compound, space group, system, method, remark, result, measured
3C-BaRuO₃, -, -, DFT (r2SCAN), -, ΔEf -2.02 eV per atom, -
PdNi₃GeSi₃, #6, -, DFT-PBEsol, -, density of states N(E) averaged over approximately EF ± 0.2 eV 0.292 states/eV per atom, -
SiSn, #160, -, DFT-PBEsol, doubtful, density of states N(E) averaged over approximately EF ± 0.2 eV 0.102 states/eV per atom, -
fcc Cd, -, -, DFT-PBEsol, doubtful, volume 20.7 Å³/atom, Cd (P63/mmc): volume 21.59 Å³/atom (diffraction)
K₄P₃Br₃, #8, -, SevenNet-0 (machine-learned potential), -, volume 40.0 Å³/atom, -
CuCr₂S₄, #12, -, SevenNet-0 (machine-learned potential), not the ground state, volume 15.2 Å³/atom, CuCr2S4 (Fd-3m): volume 16.88 Å³/atom (diffraction)
WSeTe, #160, -, DFT (LDA), -, ΔEf -0.31 eV per atom, -
TiO, #187, -, DFT-PBEsol, -, D_calc 5.619 g cm⁻³; ⟨dNN⟩ 2.134 Å; cell parameter a 2.791 Å; c 2.797 Å; shortest Ti nearest-neighbor distance 2.134 Å, "TiO (NaCl type, Fm-3m): density 4.93 g/cm³ (vacancies on both sublattices)"
RuFe, #65, -, DFT (r2SCAN), -, density of states N(E) averaged over approximately EF ± 0.2 eV 0.802 states/eV per atom; average electron speed at the Fermi level 4.454 10⁵ m/s; spin polarization near EF 18.05 %; largest single-site spin moment (m_max) 3.056 μB, -
HfZr₃N₄, #166, -0.75% [0001] uniaxial strain, DFT-PBEsol, -, volume 11.7 Å³/atom, -
cuprite (Cu₂O), -, +1% [111] uniaxial strain, PET-OMat-S (machine-learned potential), -, "E_strained − E_unstrained 0.042 meV per atom; uniaxial stress (+ tensile, − compressive) 0.042 GPa", -
TiCoNi₂Al₂, #38, +1.6% [010] uniaxial strain, r2SCAN+rVV10, -, density of states N(E) averaged over approximately EF ± 0.2 eV 0.652 states/eV per atom, -
Mg₂HfSiO₆, #146, -, SevenNet-0 (machine-learned potential), -, ΔEf -2.92 eV per atom, -
Nb₃VO₈, #10, -, DFT-PBE, -, ΔEf -2.55 eV per atom, -
NaAg₂SbS₄, #121, -, HSE06@PBE, -, calculated lowest direct band-gap energy E_dir 1.704 eV, -
YGaN₂, #166, -, optB88-vdW, -, calculated lowest direct band-gap energy E_dir 1.627 eV, -
InGaN2, Pmn21, +2% biaxial strain in the (001) plane, DFT-PBE, -, volume 14.2 Å³/atom, -
Pt₂Pd₃Ge₂Sn₃, #156, -, DFT-PBEsol, -, ΔEf -0.21 eV per atom, -
In₂ClI, #38, -, rev-vdW-DF2, -, ΔEf -0.81 eV per atom, -
hexagonal Mn₅Si₃, #193, -, vdW-DF-C09, doubtful, ΔEf -0.37 eV per atom, formation enthalpy -231 kJ/mol (298 K)
In3GaP4, R3m, -1.5% uniaxial strain along [0001], GFN1-xTB (tight binding), -, "E_strained − E_unstrained 1.770 meV per atom; uniaxial stress (+ tensile, − compressive) -1.487 GPa", -
Ca3Ru2O7, I4/mmm, -, optB88-vdW, doubtful: it includes the strain energy of another functional's geometry, ΔEf -2.25 eV per atom, -
In₂NP, #156, -, DFT (r2SCAN), -, lowest zone-center optical phonon frequency (negative if imaginary) 61.74 cm⁻¹, -
costibite CoSbS, Pmn21, at 5 GPa, DFT-PBEsol, doubtful, density of states N(E) averaged over approximately EF ± 0.2 eV 0.162 states/eV per atom, -
Nb₂S₅, #10, pressure: 4 GPa, DFT-PBE, doubtful: it includes the strain energy of another functional's geometry, relative enthalpy ΔH vs. the I4/mmm polymorph -328.7 meV per atom, -
ZnSiO₃, #8, (001)-plane biaxial strain: +1%, DFT-PBEsol, -, CBM effective mass 0.31 m_0, -
HfNbO₄, #141, (100)-plane biaxial strain: +1.5%, DFT-PBE, -, E_strained − E_unstrained 7.900 meV per atom; direction-averaged in-plane stress σip (positive for tension) 7.964 GPa, -
In₂YAlN₄, #156, -, DFT-PBEsol, -, D_calc 5.627 g cm⁻³; ⟨dNN⟩ 2.070 Å; cell parameter a 3.491 Å; c 11.22 Å; mean Y-site bond distance (CN = 4) 2.202 Å, -
HfSnS₄, #164, pressure: 1 GPa, PBE+D3(BJ), -, CBM effective mass 0.44 m_0, -
ScGaO₃, #155, -, DFT-PBEsol, -, CBM effective mass 0.44 m_0, -
K2NiF4-type K₂MnF₄, -, -, DFT-PBEsol, -, largest single-site spin moment (m_max) 4.478 μB, "ordered moment 4.54 μB (K2NiF4 type, single crystal, for Mn, 4.2 K, neutron scattering)"
rocksalt TiN, #225, +1% [001] uniaxial strain, DFT-PBE, without LO-TO splitting, maximum zone-center phonon frequency (no LO-TO splitting) 511 cm⁻¹, -